{"compound": "ZnGeN2", "space_group": "P21/c", "system": "(010) surface, 6.4 Å film", "expt.": "bulk ZnGeN2 (beta-NaFeO2-type orthorhombic, Pna21): band gap 3.4 eV (powder, UV-vis diffuse reflectance)", "method": "HSE06@PBE", "calculated smallest direct gap [eV]": 2.918}
{"compound": "Janus PtSSe", "system": "sheet, 1 monolayer", "method": "r²SCAN", "calculated band gap [eV]": 1.7}